DFT results

* rhombohedral KCeSe<sub>2</sub> in R-3m, No. 166: r²SCAN+rVV10 net spin moment 0.25 μB/atom [experimental value: saturation moment per atom = 0.25 μB (in a saturating field, in the basal plane, 0.42 K, isothermal magnetization)]